| Compound | Symmetry | Theory | Result | experiment |
|---|---|---|---|---|
| intermetallic Lu3YOs2 | P4/mmm | r²SCAN | E_f -0.21 eV/atom | - |
| Sr2BrCl3 | Pn-3m | r2SCAN+rVV10 | net spin moment 0.00 μB/atom | - |
| Mg3Al3C3N | P3m1 | r²SCAN | cell volume per atom 11.4 Å^3/atom | - |
| Ba2NH | R-3m | HSE | calculated minimum direct band gap 2.25 eV; volumetric mass density 5.02 g/cm^3; signed distance to the hull of all other phases (positive above) 6 meV per atom | - |
| Rb2PtSe2 | Immm | r2SCAN+rVV10 | volumetric mass density 6.06 g/cm^3; signed distance to the hull of all other phases (positive above) -93 meV per atom; E_coh per atom 3.69 eV/atom | - |
| Cd(SCN)2 | C2/m | r²SCAN | calculated Eg 3.53 eV | - |
| lutetium copper germanide (LuCuGe) | P63mc | GGA-PBEsol | square-wire resistivity ρ (w = 8 nm, T = 300 K) 51.2 μΩ-cm | - |
| thallium copper thorium telluride (TlCuThTe3) | Cmcm | PBEsol, of the electrons alone, at long wavelengths | index of refraction 3.404; Δn 0.354 | - |
| Pd2Se2S | Cmc21 | r2SCAN+rVV10 | net spin moment 0.00 μB/atom | - |
| AgPbOBr | P4/nmm | HSE | calculated Eg 1.19 eV | - |
| lithium barium tantalum oxide (LiBa4Ta3O12) | R3m | r²SCAN | cell volume per atom 14.0 Å^3/atom | LiBa4Ta3O12 (P63mc): volume = 13.91 Å³/atom (diffraction) |
| sodium barium lutetium fluoride (NaBaLuF6) | P1 | r²SCAN | volumetric mass density 4.64 g/cm^3; E_coh per atom 5.33 eV/atom | - |
| strontium gallium arsenide (SrGa2As2) | P63/mmc | r²SCAN | volumetric mass density 5.13 g/cm^3; signed distance to the hull of all other phases (positive above) 13 meV per atom; E_coh per atom 3.42 eV/atom | SrGa2As2 (monoclinic, P2/m): density = 5.175 g/cm³ (200 K, X-ray density) |
| thallium sulfide (Tl2S) | P42/mnm | rev-vdW-DF2 | volumetric mass density 5.29 g/cm^3; electronic DOS g(EF) 0.123 per eV per atom | Tl2S (R-3): density = 8.39 g/cm³ (298 K) |
| palladium zirconium sulfide (PdZrS2) | P3m1 | r2SCAN+rVV10 | volumetric mass density 5.64 g/cm^3; E_coh per atom 5.42 eV/atom | - |
| potassium silver tantalum sulfide (KAg2TaS4) | I-42m | r²SCAN | cell volume per atom 25.1 Å^3/atom | - |